Calculated properties

TPSS gives Ag (at 4 GPa) an average volume per atom of 16.5 A^3/atom. When Ag (Fm-3m) at ambient pressure is measured, the volume is 17.06 Å³/atom (diffraction).
PBE predicts that YGaAlN3 (space group #8) (+1.5% uniaxial strain along [100]) has a lowest zone-center optical phonon frequency (negative if imaginary) of 132.7 cm^-1, a mean high-frequency relative permittivity of 5.860 and a long-wavelength refractive index n∞ averaged over polarisation directions of 2.421.
MACE-MPA-0 (machine-learned potential) gives NaOH (space group Pbcm) an E_f of -1.44 eV atom⁻¹. Experiment gives NaOH (Cmcm) a formation enthalpy of -425.61 kJ/mol, or -1.4704 eV/atom (298.15 K).
SevenNet-l3i5 (machine-learned potential) predicts that DyFeCo4 (space group P-6m2) (-1% biaxial strain in the (0001) plane) has an E_strain of 1.667 meV atom⁻¹ and an average of the two in-plane principal stresses (tension taken as positive) of -1.931 GPa.
PBEsol gives a 2D form of Bi5SbTe9 an electron affinity χ of 4.43 eV.
GFN1-xTB (tight binding) gives a sheet of ZrSSe a lowest zone-center optical phonon frequency (negative if imaginary) of 120.7 cm^-1.
PET-MAD-S 1.6 (machine-learned potential) predicts that GaAlAsSb (space group P3m1) (-0.5% biaxial strain in the (0001) plane) has an E_strain of 0.505 meV atom⁻¹ and an average of the two in-plane principal stresses (tension taken as positive) of -0.626 GPa.
r2SCAN+D3(BJ) predicts that CuIn (space group #221) has a near-Fermi-level density of states (DOS, window half-width ≈ 0.2 eV) of 0.375 states/eV per atom.
LDA gives CoNiSi2 (space group #4) (-1% uniaxial strain along [001]) a calculated E_gap of 0.00 eV.
MACE-MPA-0 (machine-learned potential) predicts that SrTaRu2Si2 (space group #99) has a second-order elastic constant C44 of 25.88 GPa, a Poisson's ratio (Voigt–Reuss–Hill average) of 0.296, a speed of sound (longitudinal, polycrystalline) of 3.979 km s⁻¹, a transverse elastic wave velocity in the polycrystal of 2.142 km s⁻¹ and a θD^el of 263.2 K.
rev-vdW-DF2 predicts that Sn3SSe5 (space group #156) (on the lattice of Pt3SSe5) has a near-Fermi-level density of states (DOS, window half-width ≈ 0.2 eV) of 0.281 states/eV per atom.
rev-vdW-DF2 predicts that CdSn3O4 (space group #99) (on the lattice of MgSn3O4) (remark: doubtful: the gap is so narrow that the bands may be inverted) has a conduction-band effective mass of 0.85 m_e.
PET-MAD-S 1.6 (machine-learned potential) gives TaSbO5 (space group #51) (remark: without LO-TO splitting) a highest Γ-point phonon frequency of 985 cm^-1.
rSCAN predicts that rhombohedral perovskite CsGeCl3 (-0.75% uniaxial strain along [1-100]) has an E_strain of 0.166 meV atom⁻¹ and a σ_uniaxial (tensile > 0) of -0.118 GPa.
PBE+SOC predicts that Ge (remark: doubtful) has a near-Fermi-level density of states (DOS, window half-width ≈ 0.2 eV) of 0.015 states/eV per atom.
rev-vdW-DF2 gives Fe2LuSi2 (space group #139) an average volume per atom of 14.3 A^3/atom.
r2SCAN gives Sn3Pb3Si2 (space group #25) (at 2 GPa) a near-Fermi-level density of states (DOS, window half-width ≈ 0.2 eV) of 0.143 states/eV per atom.
rev-vdW-DF2 gives ScZn2Se3F (space group #187) (at 2 GPa) a calculated lowest direct band-gap energy E_dir of 1.267 eV.
LDA predicts that Sn5MgO6 (space group #99) has a conduction-band effective mass of 0.35 m_e.
PBE predicts that Nb2AlC MAX phase (at 6 GPa) has a volumetric change of -3.152 %.
r2SCAN predicts that TlSbSe2 (space group R-3m) has an average volume per atom of 28.8 A^3/atom. As measured, TlSbSe2 (Cmmm) has a volume of 28.21 Å³/atom (diffraction).
PBE predicts that GaY5N6 (space group #8) has an orientationally averaged effective hole mass (harmonic average) of 0.434 m_e.
PET-MAD-S 1.6 (machine-learned potential) gives Zn10SSe8Te (space group #8) (-3% biaxial strain in the (001) plane) an E_strain of 15.78 meV atom⁻¹ and an average of the two in-plane principal stresses (tension taken as positive) of -3.755 GPa.
rev-vdW-DF2 predicts that SnTe (space group #63) has an average volume per atom of 31.9 A^3/atom. In experiments on SnTe (Fm-3m), the volume is 31.45 Å³/atom (diffraction).
PBEsol gives VWN2 (space group #187) an E_f of -0.89 eV atom⁻¹.
MACE-MPA-0 (machine-learned potential) predicts that SrSc2TiO6 (space group #146) has an arithmetic mean of the Voigt and Reuss shear moduli of 60.90 GPa, an isotropic Young's modulus in the Voigt–Reuss–Hill (VRH) scheme of 159.1 GPa, a second-order elastic constant C11 of 247.4 GPa, a second-order elastic constant C12 of 111.9 GPa, a second-order elastic constant C13 of 77.70 GPa and a second-order elastic constant C33 of 212.8 GPa.
MACE-MPA-0 (machine-learned potential) predicts that orthorhombic Ni3Sb has an E_f of -0.15 eV atom⁻¹. Measurements on Ni3Sb (Pmmn) find a formation enthalpy of -75.3 kJ/mol (δ).
PBE gives CsV2P2 (space group #139) an average volume per atom of 23.4 A^3/atom.
r2SCAN predicts that ZrN (space group #194) has a lowest zone-center optical phonon frequency (negative if imaginary) of 174.7 cm^-1.
PET-MAD-S 1.6 (machine-learned potential) predicts that Li5Sb (space group #155) has a lowest zone-center optical phonon frequency (negative if imaginary) of 116.0 cm^-1.
PBE gives A15 Cr3Ge a unit-cell parameter a of 4.585 Å, a theoretical density of 7.877 g/cm^3, a mean nearest-neighbor separation of 2.360 Å, a shortest bond length from Cr to its first coordination sphere of 2.292 Å and a distance from Cr to its farthest first-shell neighbor of 2.808 Å. As measured, Cr3Ge (Pm-3n) has a = 4.631 Å (A15) and a density of 7.68 g/cm³ (cubic).
MACE-MPA-0 (machine-learned potential) gives ScBi2AlO6 (space group #146) a B0 of 43 GPa.